Computed values

rev-vdW-DF2 predicts that NbWS2Se2 (space group P3m1) has a ρ_calc of 6.946 g/cm3, an average nearest-neighbour interatomic distance of 2.500 Å, an a-axis length of 3.311 Å, a c of 25.12 Å and a ⟨d⟩ from the W site to its 6 NNs of 2.521 Å.
DFT (PBEsol) predicts that gamma′-Co4N has a ρ_calc of 8.394 g/cm3, an average nearest-neighbour interatomic distance of 1.987 Å, an a-axis length of 3.669 Å and a Co-site bond distance averaged over the first neighbor shell of 2.341 Å. Experiment gives it a = 3.738 Å.
DFT (PBEsol) gives Hf2ZrSnO8 (space group Pmm2) a ρ_calc of 8.623 g/cm3, an average nearest-neighbour interatomic distance of 2.051 Å, an a-axis length of 3.568 Å, a unit cell dimension b of 3.574 Å, a c of 10.49 Å and a ⟨d⟩ from the Sn site to its 4 NNs of 2.056 Å.
DFT (PBEsol) gives RuBiFe2O6 (space group R3) (remark: doubtful) a ρ_calc of 7.615 g/cm3, an average nearest-neighbour interatomic distance of 1.978 Å, an a-axis length of 5.285 Å, a c of 14.01 Å and a ⟨d⟩ from the Ru site to its 6 NNs of 2.019 Å.
r2SCAN meta-GGA gives vacancy-ordered double perovskite Rb2SnBr6 (space group Fm-3m) (-2.25% biaxial strain in the (001) plane) a ρ_calc of 4.205 g/cm3, an average nearest-neighbour interatomic distance of 2.861 Å, a shortest Rb–neighbor distance in the first coordination shell of 3.718 Å, a longest center-to-vertex distance in the Rb coordination polyhedron of 3.803 Å and a strain perpendicular to the (001) plane of 2.261 %.
DFT (PBE) gives Li2NbTaO6 (space group R3) a ρ_calc of 5.541 g/cm3, an average nearest-neighbour interatomic distance of 1.960 Å, an a-axis length of 5.250 Å, a c of 14.45 Å and a ⟨d⟩ from the Ta site to its 6 NNs of 2.018 Å.
r2SCAN meta-GGA predicts that CeZnCuO4 (space group I4mm) has a ρ_calc of 6.579 g/cm3, an average nearest-neighbour interatomic distance of 2.034 Å, an a-axis length of 3.835 Å, a c of 11.43 Å and a ⟨d⟩ from the Zn site to its 8 NNs of 2.497 Å.
rev-vdW-DF2 gives GeBi2Sb2S7 (space group P3m1) a ρ_calc of 5.464 g/cm3, an average nearest-neighbour interatomic distance of 2.731 Å, an a-axis length of 3.948 Å, a c of 21.58 Å and a S-site bond distance averaged over the first neighbor shell of 2.807 Å.
DFT (PBEsol) predicts that LaScGe (space group I4/mmm) has a ρ_calc of 5.728 g/cm3, an average nearest-neighbour interatomic distance of 2.980 Å, an a-axis length of 4.306 Å, a c of 16.04 Å and a ⟨d⟩ from the Ge site to its 9 NNs of 3.058 Å.
DFT (PBEsol) predicts that MgO (space group P42/mnm) has a ρ_calc of 2.697 g/cm3, an average nearest-neighbour interatomic distance of 1.954 Å, an a-axis length of 5.506 Å, a c of 3.275 Å and a min. NN distance for Mg of 1.954 Å. Measurements on MgO (Fm-3m) find a density of 3.58 g/cm³ (Irtran 5).
DFT (PBE) predicts that Bi2CS (space group Cm) has a ρ_calc of 8.764 g/cm3, an average nearest-neighbour interatomic distance of 2.507 Å, an a-axis length of 6.931 Å, a unit cell dimension b of 3.813 Å, a c of 7.006 Å and a lattice parameter β (conventional cell) of 109.0 degrees.
r2SCAN meta-GGA predicts that MgAl (space group Fd-3m) has a ρ_calc of 2.272 g/cm3, an average nearest-neighbour interatomic distance of 2.899 Å, an a-axis length of 6.694 Å and a ⟨d⟩ from the Mg site to its 8 NNs of 2.899 Å.